Calculated properties

Mg2Zn4S5Se (space group Cm)
functional: HISS
calculated widest gap near the Fermi level: 3.825 eV
calculated gap between filled and empty levels: 3.825 eV

Ga2AlPSb2 (space group I-4m2)
functional: evGW0@r²SCAN
calculated widest gap near the Fermi level: 1.014 eV
calculated gap between filled and empty levels: 1.014 eV

Al2NP (space group Pmc21), point defect C_P, 25% C doping
functional: HSE
calculated widest gap near the Fermi level: 0.931 eV
calculated gap between filled and empty levels: 0.000 eV

yttrium scandium aluminum nitride YSc2AlN4 (space group R-3m), neutral point defect V_N (next to 3 Sc and 3 Y), supercell of 32 atoms
functional: HSE
calculated widest gap near the Fermi level: 0.648 eV
calculated gap between filled and empty levels: 0.000 eV

Ga4AlAsSb4 (space group Imm2), neutral point defect Al_Sb (site 1 of 4), supercell of 30 atoms
functional: HSE
remark: doubtful
calculated widest gap near the Fermi level: 0.647 eV
net spin moment of the cell: 0.500 μB
largest spin moment on one atom: 0.070 μB

Na3InP2O8 (space group C2/m)
functional: LDA
calculated widest gap near the Fermi level: 3.417 eV
calculated gap between filled and empty levels: 3.417 eV

thortveitite-type In2Si2O7, point defect Rh_Si, 1-in-6 replacement
functional: DD-PBE0
calculated widest gap near the Fermi level: 4.045 eV
calculated gap between filled and empty levels: 4.045 eV
net spin moment of the cell: 1 μB
largest spin moment on one atom: 0.536 μB

cadmium mercury telluride Cd3Hg5Te8 (space group Cm)
functional: HSE
calculated widest gap near the Fermi level: 0.412 eV
calculated gap between filled and empty levels: 0.412 eV

indium gallium zinc oxide InGaZnO4 (space group R3m), point defect Se_In, 1-in-4 replacement
functional: HSE
calculated widest gap near the Fermi level: 2.428 eV
calculated gap between filled and empty levels: 0.000 eV
experiment: undoped InGaZnO4 (R-3m): band gap = 3.27 eV (powder, optical gap)

MgZnSe2 (space group Cm)
functional: revM11
calculated widest gap near the Fermi level: 7.356 eV
calculated gap between filled and empty levels: 7.356 eV

cesium uranium oxide Cs2UO4 (space group I4/mmm)
functional: DD-r²SCANH
calculated widest gap near the Fermi level: 4.764 eV
calculated gap between filled and empty levels: 4.764 eV

TiCoPtAl (space group R3m), Pd substituting for Pt, 1 in 8
functional: HSE
calculated widest gap near the Fermi level: 0.428 eV
calculated gap between filled and empty levels: 0.428 eV
net spin moment of the cell: 0.000 μB
largest spin moment on one atom: 1.856 μB

BeZnSi2P4 (space group I-4), point defect Ga_Zn, 1-in-4 replacement
functional: HSE
calculated widest gap near the Fermi level: 1.843 eV
calculated gap between filled and empty levels: 0.000 eV

cesium potassium silver antimonide CsKAgSb (space group Ama2), neutral point defect Cu_i, supercell of 32 atoms
functional: r²SCAN
calculated widest gap near the Fermi level: 1.300 eV
calculated gap between filled and empty levels: 0.000 eV

In4GaP4As (space group I-4m2), neutral As-on-In antisite (next to 4 P), 30-atom cell
functional: GW (G0W0@PBEsol)
calculated widest gap near the Fermi level: 0.524 eV
calculated gap between filled and empty levels: 0.524 eV

In2GaBP4 (space group Pm), Ge substituting for P (site 4 of 4), 1 in 16
functional: LDA
calculated widest gap near the Fermi level: 0.262 eV
calculated gap between filled and empty levels: 0.000 eV

Y3Sc2GaN6 (space group Cm), neutral Sc-on-Y antisite (site 2 of 3), 36-atom cell
functional: DD-r²SCANH
calculated widest gap near the Fermi level: 1.845 eV
calculated gap between filled and empty levels: 1.845 eV

scandium gallium nitride Sc3GaN4 (space group Pmmm)
functional: PBEsol0
calculated widest gap near the Fermi level: 2.070 eV
calculated gap between filled and empty levels: 2.070 eV

In2Ga2P3As (space group Fmm2)
functional: GW (G0W0@r²SCAN)
calculated widest gap near the Fermi level: 1.512 eV
calculated gap between filled and empty levels: 1.512 eV

V2O5 (space group Cc), neutral O vacancy (site 3 of 5), 28-atom cell
functional: LC-ωPBE
remark: doubtful
calculated widest gap near the Fermi level: 7.293 eV
experiment: undoped V2O5 (orthorhombic layered (Pmmn)): optical gap = 2.3 eV (single crystal, 300 K, transmission EELS)

gallium aluminum antimonide Ga4Al3Sb7 (space group R3), neutral point defect Al_Sb (next to 1 Al and 3 Ga), supercell of 28 atoms
functional: GGA-PBEsol
calculated widest gap near the Fermi level: 0.430 eV
calculated gap between filled and empty levels: 0.000 eV

orthorhombic perovskite BaTiO3
functional: HSE12
calculated widest gap near the Fermi level: 4.314 eV
calculated gap between filled and empty levels: 4.314 eV
experiment: BaTiO3 (perovskite, P4mm): band gap = 3.3 eV (approximate)

In3Al3N4P2 (space group P1), neutral point defect V_Al (site 2 of 3), supercell of 24 atoms
functional: HSEsol
calculated widest gap near the Fermi level: 0.577 eV
calculated gap between filled and empty levels: 0.577 eV
net spin moment of the cell: 1 μB
largest spin moment on one atom: 0.169 μB

calcium chloride CaCl2 (space group P42/mnm)
functional: PBE0
calculated widest gap near the Fermi level: 7.597 eV
calculated gap between filled and empty levels: 7.597 eV
experiment: CaCl2 (Pnnm): band gap = 10.5 eV (single crystal, XPS and quantum yield)